Calculated properties

Task: estimate the r2SCAN result for Nb2Ti6Si7Ge [Pmmm].
Answer: longest Si bond length in the first coordination shell 2.965 Å

Q: What does PBE+U give for nickel tellurite [Pnma]?
A: The formation enthalpy is -1.39 eV/atom.

Experiment gives GeS (Pnma) a volume of 20.48 Å³/atom (diffraction).
Q: What does PBE give for GeS [R3m]?
A: The volume per atom is 21.0 A^3/atom.

Task: estimate the PBEsol result for α-MgLiP.
Answer: lowest optical-branch frequency at the BZ center (negative for an imaginary mode) 307.2 1/cm, mean high-frequency relative permittivity 7.018, n_∞ (orientational average) 2.649 and optical birefringence (extraordinary minus ordinary) 0.000